Simulation summary

MgCuAl₂ in Cmcm, copper-site gold (Au_Cu), 1 in 8 by GGA-PBE (remark: doubtful: it includes the strain energy of another functional's geometry) => substitution energy -0.70 eV
Ni2GaBi in Pmn21 by GGA-PBE => ΔEf -0.10 eV per atom
CuPt-ordered Ga₀.₅Al₀.₅As, (11-20) facet, 6.1 Å film by DFT-LDA (remark: doubtful: it includes the strain energy of another functional's geometry) => surface energy γ 0.89 J/m²
IrCu₂Al₃ in Cmmm, (010) facet, 12.5 Å film by r²SCAN => work function 4.86 eV
NaSi₂N₃ in Cmc2₁ by HSE06@PBE => calculated widest band gap in the vicinity of the Fermi level 5.783 eV, calculated occupied-unoccupied gap 5.783 eV
rhombohedral Sb in R-3m, neutral H interstitial, 32-atom cell by GGA-PBEsol => mean density of states in a window of roughly ±0.4 eV centred on EF 0.280 states/eV per atom
Mg3FeF8 in Cmmm by PW91 => highest spin magnetic moment among all atomic sites 3.561 μB
Fe₂CoNi in P4/mmm by WC (remark: doubtful: it includes the strain energy of another functional's geometry) => ΔEf 0.01 eV per atom
SbNbS₄ in P-6m2 by PBE+D3(BJ) => mean density of states in a window of roughly ±0.4 eV centred on EF 0.542 states/eV per atom, Voigt–Reuss–Hill shear modulus 18.65 GPa, Young's modulus (Voigt–Reuss–Hill average) 49.26 GPa, C11 145.2 GPa, C12 45.47 GPa, C13 15.07 GPa
Nb₄AlTe₈ in F-43m, (001) facet, 11.2 Å film by GGA-PBE => surface energy γ 0.26 J/m²
Si₃GeSn₂ in Imm2 by PET-OMat-S (machine-learned potential) => compression modulus 58 GPa
rock-salt NaBr by PBEsol+D3(BJ) => polycrystalline longitudinal sound velocity 3.669 km s⁻¹, transverse acoustic velocity vT in polycrystalline form 2.066 km s⁻¹, Debye characteristic temperature from elastic data 235.4 K [measured: longitudinal speed of sound = 3.28 km/s (at 298 K), transverse speed of sound = 1.885 km/s (298 K), Debye temperature = 225 K (measured at about half the Debye temperature)]
Fe₃Sn in Fm-3m by GGA-PBEsol => lattice constant a 5.915 angstrom
SnBiSbTe₄ in R3m, two-dimensional crystal, 2 layers by LAK (remark: doubtful) => ionization energy 4.74 eV
Si₂CGe in P3m1, neutral germanium vacancy defect (Vac_Ge), 36-atom cell by GGA-PBEsol => avg. 1NN radial relaxation around the defect (+ outward, − inward) -0.413 angstrom, displacement d_max of the most displaced host atom 0.535 angstrom
ordered MoS₁.₅Se₀.₅ in Cm, two-dimensional crystal, 2 layers by rVV10 => calculated E_gap 1.03 eV [measured: MoS1.5Se0.5 (alloy, P63/mmc): optical gap = 1.79 eV (1 layer, photoluminescence)]
NaAlSSe in R3m by DFT-LDA => compression modulus 61 GPa
ScZnInO₄ in R3m by r²SCAN => hole effective mass (harmonic mean over directions) 1.905 mₑ
α-SnS in Pnma, (010) surface, 4.0 Å film by revPBE => calculated E_gap 1.29 eV [measured: bulk SnS (orthorhombic, Pnma): band gap = 1.1 eV (approximate)]
MnFe in Pm-3m, (110) surface, 5.9 Å film by r²SCAN (remark: doubtful: it includes the strain energy of another functional's geometry) => surface energy γ 2.58 J/m²
PtNiGeSi in P2₁/m, (010) facet, 3.6 Å film by GGA-PBE => work function 4.52 eV
Ca6As3Br2Cl in P31m by GGA-PBE (remark: doubtful) => hole effective mass (harmonic mean over directions) 1.032 mₑ
BeZn2SSe2 in P3m1, (11-20) surface, 7.6 Å film by GGA-PBEsol => EA 3.38 eV
Be2Ge2AsP3 in Pm by AM05 (remark: doubtful: it includes the strain energy of another functional's geometry) => ΔEf -0.13 eV per atom